DFT (PBEsol) run on Na2CaCd2Te4 [C2/m] finished: V/N = 30.8 Å3/atom
PET-MAD-S 1.6 (machine-learned potential) run on GaAl3N3P [Cm] finished: V/N = 12.8 Å3/atom
PET-OMat-S (machine-learned potential) run on Cr2Ni [Fd-3m] finished: V/N = 11.7 Å3/atom
PET-OMAD-S (machine-learned potential) run on IrCuAl2 [Cmme] finished: V/N = 13.2 Å3/atom
AM05 run on W2Ni [I4/mcm] finished: V/N = 13.8 Å3/atom
DFT (r2SCAN) run on Cu2HgSiSe4 [I-42m] finished: V/N = 22.5 Å3/atom
DFT (PBEsol) run on ZrAuAg2 [I4/mmm] finished: V/N = 17.7 Å3/atom
PET-MAD-S 1.6 (machine-learned potential) run on Ag3C3N3Te2S [Cm] finished: V/N = 27.1 Å3/atom
DFT (LDA) run on ordered CdSe0.5Te0.5 [P4/mmm] finished: V/N = 23.7 Å3/atom
DFT (r2SCAN) run on CdSbO2I [P21/m] finished: V/N = 21.1 Å3/atom
SG4 run on ScAu4 [I4/m] finished: V/N = 17.2 Å3/atom
DFT (r2SCAN) run on SrLaAg2Ga2 [P-3m1] finished: V/N = 25.3 Å3/atom
DFT (r2SCAN) run on CsRb2KS2 [P-4m2], under uniaxial strain of +2.4% in the [100] direction finished: V/N = 39.7 Å3/atom
HSE06+D3(BJ) run on Ta2Se [P4/nmm], +3% equibiaxial strain in (001) finished: V/N = 18.0 Å3/atom; vs experiment: unstrained Ta2Se (P4/nmm): volume = 18.67 Å³/atom (diffraction)
r²SCAN+rVV10 run on V2Ag3Zn [P4/mmm] (remark: not the ground state; doubtful) finished: V/N = 15.1 Å3/atom
DFT (PBEsol) run on InGa2BAs4 [R3m], -0.8% equibiaxial strain in (0001) finished: V/N = 21.4 Å3/atom